Compound	Space group	System	Theory	Result	observed
Ca3Mn2O6	R-3c	-	PBE+U	a-axis length 9.233 Å; lattice parameter c 10.84 Å	-
Bi2Al4O9	Pbam	+2% biaxial strain in the (001) plane	PBEsol	a-axis length 7.845 Å; unit cell dimension b 8.312 Å; lattice parameter c 5.656 Å; D_calc 6.032 g/cc; average nearest-neighbour interatomic distance 1.864 Å; min. O–1NN distance 1.755 Å	Bi2Al4O9 (Pbam): a = 7.712, b = 8.112, c = 5.708 Å (diffraction, on the paper's own axes); unstrained Bi2Al4O9 (Pbam): density = 6220 kg/m³, or 6.22 g/cm³
F3FeNa	Cmcm	FM	PBEsol	a-axis length 2.923 Å; unit cell dimension b 10.47 Å; lattice parameter c 7.454 Å; D_calc 3.955 g/cc; average nearest-neighbour interatomic distance 2.105 Å	F3FeNa (Cmcm): a = 3.138, b = 10.209, c = 7.459 Å (300 K, diffraction, on the paper's own axes)
Er8FeGe2Sb4	I-42m	-	PBE	a-axis length 11.31 Å; lattice parameter c 5.730 Å	-
CuFeO6V2	R3	-	PBE+U	a-axis length 5.090 Å; lattice parameter c 13.97 Å	-
O6Sn2TiZr	Pmm2	ε_[010] = -1.5%, uniaxial	r2SCAN	a-axis length 3.958 Å; unit cell dimension b 7.729 Å; lattice parameter c 4.507 Å; D_calc 5.691 g/cc; average nearest-neighbour interatomic distance 1.993 Å; min. O–1NN distance 1.723 Å	-
2H-S2Ta	-	-	PBE+D3(BJ)	a-axis length 3.300 Å; lattice parameter c 11.73 Å; D_calc 7.357 g/cc; average nearest-neighbour interatomic distance 2.467 Å; min. NN distance for Ta 2.467 Å	a = 3.34 Å (2H), density = 6.86 g/cm³ (hexagonal)
SrVGe3O9	P-6c2	-	PBE+U	a-axis length 6.740 Å; lattice parameter c 10.29 Å	-
AlCl3	C2/m	biaxial ε∥ = +2.4%, (001) plane	PBE+D3(BJ)	a-axis length 6.084 Å; unit cell dimension b 10.53 Å; lattice parameter c 6.173 Å; D_calc 2.363 g/cc; average nearest-neighbour interatomic distance 2.349 Å; min. Cl–1NN distance 2.348 Å	AlCl3 (C2/m): a = 5.914, b = 10.234, c = 6.148 Å (diffraction structure refinement, on the paper's own axes); unstrained AlCl3 (monoclinic, C2/m): density = 2.48 g/cm³ (calculated from crystal structure)
AgAlO6Ti2	P4/mmm	-	PBE	a-axis length 3.862 Å; lattice parameter c 7.578 Å; D_calc 4.798 g/cc; average nearest-neighbour interatomic distance 2.044 Å	-
NiPtSi2	Pmn2_1	ε_[100] = +1%, uniaxial	PBEsol	a-axis length 3.532 Å; unit cell dimension b 5.317 Å; lattice parameter c 5.739 Å; D_calc 9.550 g/cc; average nearest-neighbour interatomic distance 2.347 Å; min. Ni–1NN distance 2.352 Å	-
DyMn6Sn6	P6/mmm	-	PBE	a-axis length 5.451 Å; lattice parameter c 8.983 Å	a = 5.529, c = 9.013 Å
AgMn6O12V	R-3	-	PBE+U	a-axis length 10.63 Å; lattice parameter c 6.513 Å	-
GePd4Si	P-6	-	r2SCAN	a-axis length 6.586 Å; lattice parameter c 6.991 Å; D_calc 9.987 g/cc; average nearest-neighbour interatomic distance 2.497 Å; min. Ge–1NN distance 2.458 Å; maximum distance from Ge to its first-shell neighbors 2.753 Å	-
Cd3MgS6Zn2	P3m1	biaxial ε∥ = +2%, (0001) plane	PBE	a-axis length 4.125 Å; lattice parameter c 19.67 Å; D_calc 3.923 g/cc; average nearest-neighbour interatomic distance 2.452 Å; min. Zn–1NN distance 2.354 Å; maximum distance from Zn to its first-shell neighbors 2.473 Å	-
KO3Ta	Pm-3m	-	PBEsol	a-axis length 3.990 Å; D_calc 7.006 g/cc; average nearest-neighbour interatomic distance 2.160 Å; min. O–1NN distance 1.995 Å; maximum distance from O to its first-shell neighbors 1.995 Å	a = 3.98 Å (cubic), density = 7.022 g/cm³ (cubic perovskite, calculated from crystal structure)